{"compound": "As1 Hf4 P1 Sb2", "system": "(11-20) surface slab, ~8 Å thick, outermost P replaced by N", "method": "DFT-PBEsol", "work function Φ [eV]": 3.92}
{"compound": "Pd8 S1 Si2", "space_group": "C2/m, #12", "system": "(110)-oriented surface, 7.6-Å-thick slab", "method": "DFT-PBEsol", "remark": "doubtful: the cells may differ in a second way, such as a distortion that only some of them made, so their differences needn't come from the stated change", "work function Φ [eV]": 4.95}
{"compound": "Ag13In3", "space_group": "Amm2", "system": "neutral In-on-Ag antisite (site 4 of 7), 32-atom cell", "method": "OFR2", "density of electronic states g(E) within roughly 0.4 eV on either side of the Fermi level [states/eV per atom]": 0.275}
{"compound": "ditantalum silicide", "space_group": "I4/mcm, #140", "system": "Pt_Ta center, site fraction 1/16", "method": "DFT-r2SCAN", "density of electronic states g(E) within roughly 0.4 eV on either side of the Fermi level [states/eV per atom]": 0.523}
{"compound": "B2 Nb1 O6 Rb1", "space_group": "Pmn21, #31", "system": "Ta_Nb center, site fraction 1/4", "method": "MS0", "calculated widest band gap in the vicinity of the Fermi level [eV]": 3.749, "calculated energy gap between occupied and unoccupied states [eV]": 3.749}
{"compound": "C3 P1 Zr4", "space_group": "P63/mmc, #194", "system": "neutral V_C center (site 1 of 2), simulation box of 48 atoms", "method": "DFT-r2SCAN", "density of electronic states g(E) within roughly 0.4 eV on either side of the Fermi level [states/eV per atom]": 0.236}
{"compound": "Hf1 Se8 Sn1 Zr2", "space_group": "P-3m1, #164", "system": "vanadium on the Sn site, site fraction 1/4", "method": "HSE06+D3(BJ)", "remark": "doubtful: the moment doesn't fit the electron count, so bands are partly filled on this k-mesh", "calculated widest band gap in the vicinity of the Fermi level [eV]": 0.650, "calculated energy gap between occupied and unoccupied states [eV]": 0.000, "total magnetic moment per cell [μ_B]": 1.471, "largest atomic spin magnetic moment [μ_B]": 1.828}
{"compound": "Ag4 Cu1 In1", "space_group": "P4/mmm, #123", "system": "Pd_Ag center (13-fold site), site fraction 1/16", "method": "DFT-HSE06", "density of electronic states g(E) within roughly 0.4 eV on either side of the Fermi level [states/eV per atom]": 0.263}
{"compound": "Bi2 Rh1 Y1", "space_group": "P4/nmm, #129", "system": "(100)-oriented surface, 4.5-Å-thick slab", "method": "DFT-PBEsol", "specific surface energy [J/m^2]": 0.71}
{"compound": "Co3 Ga4 Mn1", "space_group": "P4/mmm, #123", "system": "(110)-oriented surface, 3.9-Å-thick slab", "method": "PBEsol+SOC", "work function Φ [eV]": 4.67}
{"compound": "Al5 Co1 Ni1 Ti4", "space_group": "Pm, #6", "method": "MS-PBEl", "density of electronic states g(E) within roughly 0.4 eV on either side of the Fermi level [states/eV per atom]": 0.575}
{"compound": "As2 Ga1 K2 Li1", "space_group": "Cmce, #64", "system": "Zn_Ga center, site fraction 1/4", "method": "PET-OMat-S (machine-learned potential)", "substitution energy [eV]": 0.47}
{"compound": "C5 Zr6", "space_group": "C2/m, #12", "system": "(110)-oriented surface, 9.5-Å-thick slab", "method": "DFT-PBEsol", "specific surface energy [J/m^2]": 2.58}
{"compound": "Mo1 Nb2 Ti1", "space_group": "F-43m, #216", "method": "mBEEF", "density of electronic states g(E) within roughly 0.2 eV on either side of the Fermi level [states/eV per atom]": 1.501, "⟨vF⟩ [10⁵ m/s]": 4.461}
{"compound": "Ni5AsTe2", "system": "Bi substituting for As in a sheet, 1 in 4", "method": "MS-PBEl", "work function Φ [eV]": 4.25}
{"compound": "Zr7TaAu2C4As2", "space_group": "Cm", "system": "far pair", "method": "DFT-r2SCAN", "remark": "doubtful: the cell, or its vacuum, may be too small for this result", "energy change ΔE on forming the pair from isolated defects [eV]": 0.008}
{"compound": "I1 Na2 O6 Sc1", "space_group": "R-3, #148", "method": "DFT-PBEsol", "heat of formation [eV per atom]": -1.75}
{"compound": "Sc7P3", "space_group": "P63mc", "system": "neutral Sc interstitial, 40-atom cell", "method": "WC", "density of electronic states g(E) within roughly 0.4 eV on either side of the Fermi level [states/eV per atom]": 1.020}
{"compound": "Ba1 Ir1 Rh1 Sn2", "space_group": "P4/nmm, #129", "method": "DFT-r2SCAN", "unit-cell parameter a [angstrom]": 4.659, "unit cell dimension c [angstrom]": 10.75}
{"compound": "Fe1 P1 Ti1", "space_group": "P-62m, #189", "system": "S_P center (next to 3 Fe and 6 Ti), site fraction 1/9", "method": "r²SCAN+SOC", "density of electronic states g(E) within roughly 0.4 eV on either side of the Fermi level [states/eV per atom]": 0.652}
{"compound": "iron platinum", "space_group": "C2/m, #12", "method": "DFT-PBEsol", "magnetic moment [μ_B/atom]": 1.60, "measured": "FePt (P4/mmm): net moment 1.7 μB/atom"}
{"compound": "Al2 In1 P1 Sb2", "space_group": "P3m1, #156", "system": "(11-20)-oriented surface, 10.7-Å-thick slab", "method": "MS-B86bl", "calculated E_gap [eV]": 0.73}
{"compound": "Nb1 Ru2 Ti1", "space_group": "P4/mmm, #123", "system": "neutral V_Nb center, simulation box of 32 atoms", "method": "DFT-r2SCAN", "density of electronic states g(E) within roughly 0.4 eV on either side of the Fermi level [states/eV per atom]": 0.529}
{"compound": "Cu7 Ge1", "space_group": "Fm-3m, #225", "system": "Sn_Ge center, site fraction 1/4", "method": "MS1", "remark": "doubtful: it includes the strain energy of another functional's geometry", "substitution energy [eV]": 0.39}
{"compound": "Pd5 Se2", "space_group": "C2/c, #15", "method": "mBEEF", "density of electronic states g(E) within roughly 0.4 eV on either side of the Fermi level [states/eV per atom]": 0.596}
{"compound": "Ga2 Hf2 Pt1", "space_group": "C2/m, #12", "system": "(001)-oriented surface, 8.6-Å-thick slab", "method": "HISS+SOC", "calculated E_gap [eV]": 0.00}
{"compound": "Ir2 Pd1 Y4", "space_group": "R-3m, #166", "system": "Zr_Y center (7-fold site), site fraction 1/16", "method": "r²SCAN+SOC", "substitution energy [eV]": 0.22}
{"compound": "ZrCd3", "space_group": "Pm-3m", "system": "(111) surface, 10.0 Å film", "method": "DFT (LDA)", "remark": "doubtful", "density of electronic states g(E) within roughly 0.2 eV on either side of the Fermi level [states/eV per atom]": 0.853}
{"compound": "Ni2 Sn1 Y2", "system": "(010) surface slab, ~11 Å thick", "method": "HISS", "work function Φ [eV]": 3.68}
{"compound": "Ge5 Na1 Si1", "space_group": "Cmc21, #36", "method": "DFT-r2SCAN", "remark": "doubtful: the k-mesh, or the interpolation on it, may be too coarse", "K0 [GPa]": 51}
{"compound": "Al2 Fe2 Pt1 Rh1 Ti2", "space_group": "P-4m2, #115", "method": "DFT-PBEsol", "density of electronic states g(E) within roughly 0.4 eV on either side of the Fermi level [states/eV per atom]": 0.541, "spin polarization ratio near the Fermi energy [%]": 38.63, "largest atomic spin magnetic moment [μ_B]": 0.739}
{"compound": "Ba5 La3 S8", "space_group": "R-3m, #166", "method": "HSEsol", "density of electronic states g(E) within roughly 0.4 eV on either side of the Fermi level [states/eV per atom]": 0.281}